Simulation summary

formula; space group; system; experiment; method; remark; result
GdBi6Ge5SbTe14; Cm, no. 8; -; -; r2SCAN+rVV10; -; E_form -0.26 eV per atom
MnB4; Pnnm, no. 58; -; -; r2SCAN meta-GGA; -; "max. atomic moment 0.73 μ_B; magnetic polarization J 0.00 T; magnitude of the spin polarization at the Fermi level 0.00 %; ferromagnetic stabilization energy relative to the lowest competing magnetic order -15 meV per magnetic atom"
ordered K0.5Na0.5C; Pnma, no. 62; neutral K vacancy, K-rich; -; r2SCAN meta-GGA; -; defect formation enthalpy ΔH_f 3.55 eV
PtSi2; P2_1/c, no. 14; -; -; r2SCAN meta-GGA; -; volume 16.0 Å3/atom
ordered CoGe0.3Si0.7; P2_1, no. 4; (100) surface plane; -; r2SCAN meta-GGA; -; ΔE_ads of undissociated H2O at the r²SCAN level -0.63 eV
AcRh2Ge; Cmcm, no. 63; slab: large; -; r2SCAN meta-GGA; -; "adsorption energy of H2O calculated with the r²SCAN functional -0.93 eV; adsorption energy of NH3 calculated with the r²SCAN functional -0.84 eV; H2O adsorption energy minus NH3 adsorption energy with the r2SCAN meta-GGA functional -0.090 eV"
Ba2LaC10O3; Pmm2, no. 25; -; -; r2SCAN, for its lowest face; -; "surface energy 0.24 J m-2; work function 2.88 eV"
IrSi5P3; P1, no. 1; He interstitial; -; r2SCAN meta-GGA; -; "binding energy of an extra helium atom to the host lattice -1.62 eV; relaxation volume Ω_rel of an interstitial helium atom 4.5 Å3; M_tot(host cell + one He atom) − M_tot(host cell) 0.00 μ_B"
Li4Ta3Mo4Re3N16; Amm2, no. 38; (210) surface plane; -; r2SCAN meta-GGA; -; vacuum work function 4.09 eV
TaNiBe; Imma; -; -; r2SCAN meta-GGA; -; volume 12.0 Å3/atom
NaPd5; P6/mmm, no. 191; neutral Pd vacancy; -; r2SCAN with the RPA's correction; -; RPA-corrected palladium vacancy formation energy 1.02 eV
CaPbBi2Te5; P3m1, no. 156; (01-11) surface plane; -; r2SCAN meta-GGA; perhaps lowered by a distortion; E_surf 0.15 J m-2
W4GaB4; Immm, no. 71; -; -; DFT (PBEsol); -; volume 10.7 Å3/atom
HfSnS3; Pnma, no. 62; -; volume 23.42 Å³/atom (diffraction); r2SCAN+rVV10; -; volume 23.7 Å3/atom
Ca2CuH5; Ama2, no. 40; -; -; HSE06 hybrid DFT; -; theoretical direct band gap 3.71 eV
CaGa2O(BO3)2; R-3c; -; -; r2SCAN meta-GGA; -; volume 13.7 Å3/atom
ZnHfN2; P6_3mc, no. 186; -; -; r2SCAN meta-GGA; -; bulk elastic modulus 200 GPa
VB2O4; C2/c, no. 15; -; -; HSE06 hybrid DFT; -; "theoretical direct band gap 4.90 eV; crystallographic density D_x 4.07 g cm⁻³; decomposition energy (negative if stable) -9 meV atom⁻¹"
AgPS3; P4_2/mnm, no. 136; -; -; r2SCAN+rVV10; -; E_form -0.22 eV per atom
Bi16NiPtTi14O56; C2; -; -; r2SCAN meta-GGA; -; volume 12.9 Å3/atom
1T-TiSe2; -; (0001) surface plane; -; r2SCAN+D4; -; E_surf 0.15 J m-2
ZnVO3F; Pca2_1, no. 29; (100) surface plane; -; band alignment in G0W0 (on r2SCAN's bands); -; "G0W0 ionization potential 9.21 eV; depth of the G0W0 conduction band minimum below the vacuum level at the most stable surface 5.56 eV"
MgPd6In5; Cmmm, no. 65; -; -; r2SCAN meta-GGA; -; "crystallographic density D_x 9.96 g cm⁻³; decomposition energy (negative if stable) 1 meV atom⁻¹; cohesive energy of the solid 3.80 eV per atom; density of states at the Fermi energy 0.31 per eV per atom"
LaLuO3; R-3; no spin; LaLuO3 (Pnma): optical gap 5.6 eV (at an unstated temperature, on a single crystal); HSE06 hybrid DFT; -; theoretical energy gap 4.76 eV
BaCoN; Pnma, no. 62; -; -; r2SCAN meta-GGA; -; "max. atomic moment 1.55 μ_B; magnetic polarization J 0.33 T; magnitude of the spin polarization at the Fermi level 54 %; ferromagnetic stabilization energy relative to the lowest competing magnetic order 7 meV per magnetic atom"
La4GeN3; P2_1/m, no. 11; -; -; r2SCAN meta-GGA; -; bulk elastic modulus 93 GPa
Zr6Ta2C7; Fm-3m, no. 225; -; -; r2SCAN meta-GGA; -; "shear elastic modulus 163 GPa; Young's modulus 397 GPa"
Ag4AuRu3(SO4)8; P-1, no. 2; -; -; r2SCAN meta-GGA; -; volume 13.1 Å3/atom
CsRbC2O4; Pnma, no. 62; -; -; r2SCAN+rVV10; -; E_form -1.70 eV per atom
Li2Ni2Ga3; R-3m, no. 166; -; -; r2SCAN meta-GGA; -; "shear elastic modulus 57.7 GPa; Young's modulus 143 GPa"
ZrVZn4; P6_3mc, no. 186; -; -; r2SCAN meta-GGA; -; "shear elastic modulus 73 GPa; Young's modulus 182 GPa"
MnFe4Co2Al; Pmma; -; -; r2SCAN meta-GGA; -; theoretical energy gap 0.00 eV